Computed values

With PET-OMat-S (machine-learned potential), we obtain for beta-Sn3N4 (P63/m) a C44 of 19.12 GPa.
Calculations on wurtzite InAs with PBE (remark: doubtful) yield a C44 of 19.65 GPa, a Poisson's ratio from the Hill-averaged bulk and shear moduli of 0.297, a Vickers hardness predicted by an empirical model of 3.434 GPa, a polycrystalline longitudinal elastic wave velocity vl of 3.865 km s⁻¹, a vt (polycrystal) of 2.076 km s⁻¹ and a θD^el of 222.5 K. Experimentally, InAs (F-43m) has a Poisson's ratio of 0.3, a longitudinal speed of sound of 4.28 km/s and a transverse speed of sound of 2.35 km/s. Experimentally, InAs (sphalerite, F-43m) has a Vickers hardness of 3.3 GPa. Experimentally, InAs (zincblende, F-43m) has a Debye temperature of 251 K (0 K, from elastic constants).
With SevenNet-0 (machine-learned potential), we obtain for Ta₄CN (P31m) a C44 of 81.04 GPa.
Calculations on InGa₆ScN₈ (P-42m) with GFN1-xTB (tight binding) yield a C44 of 55.04 GPa.
With PBEsol, we obtain for hexagonal WSi2 (P6222) a C44 of 145.5 GPa, a Poisson's ratio from the Hill-averaged bulk and shear moduli of 0.226, a polycrystalline longitudinal elastic wave velocity vl of 6.686 km s⁻¹, a vt (polycrystal) of 3.978 km s⁻¹ and a θD^el of 553.1 K. Experimentally, WSi2 (I4/mmm) has a Poisson's ratio of 0.15 (single crystal, ultrasonic pulse echo at room temperature) and a Debye temperature of 625 K (single crystal, from elastic constants, from pulse-echo elastic constants at room temperature).
With MACE-MPA-0 (machine-learned potential), we obtain for MoSi3C4 (P3m1) a C44 of 76.78 GPa.
Calculations on LaLuSc₂O₆ (R3) with MACE-MPA-0 (machine-learned potential) yield a C44 of 41.41 GPa.
Calculations on HfNbO₄ (R-3m) with SevenNet-l3i5 (machine-learned potential) yield a C44 of 94.83 GPa, a Poisson's ratio from the Hill-averaged bulk and shear moduli of 0.374, a polycrystalline longitudinal elastic wave velocity vl of 6.341 km s⁻¹, a vt (polycrystal) of 2.844 km s⁻¹ and a θD^el of 432.5 K.
With PET-OMAD-S+D3(BJ) (machine-learned potential), we obtain for Cd2ZnI6 (P-3m1) a C44 of 9.58 GPa and a Poisson's ratio from the Hill-averaged bulk and shear moduli of 0.274.
Calculations on CsCl-type ZrRu with PBE yield a C44 of 63.69 GPa, a Poisson's ratio from the Hill-averaged bulk and shear moduli of 0.309, a polycrystalline longitudinal elastic wave velocity vl of 5.617 km s⁻¹, a vt (polycrystal) of 2.952 km s⁻¹ and a θD^el of 379.2 K.
With SevenNet-l3i5 (machine-learned potential), we obtain for Sr₂FeTaO₆ (P4/mmm) a C44 of 76.78 GPa, a Poisson's ratio from the Hill-averaged bulk and shear moduli of 0.257, a polycrystalline longitudinal elastic wave velocity vl of 6.438 km s⁻¹, a vt (polycrystal) of 3.681 km s⁻¹ and a θD^el of 516.8 K.
Calculations on CsGeCl₃ (R3m) with PET-OMat-S (machine-learned potential) yield a C44 of 7.16 GPa, a Poisson's ratio from the Hill-averaged bulk and shear moduli of 0.245, a polycrystalline longitudinal elastic wave velocity vl of 2.280 km s⁻¹, a vt (polycrystal) of 1.326 km s⁻¹ and a θD^el of 135.0 K.